Computed values

Formula	Functional	Calculated E$_g$ [eV]	experiment
beta-magnesium silicide	HSE06	0.59	band gap 0.77 eV (extrapolated to 0 K)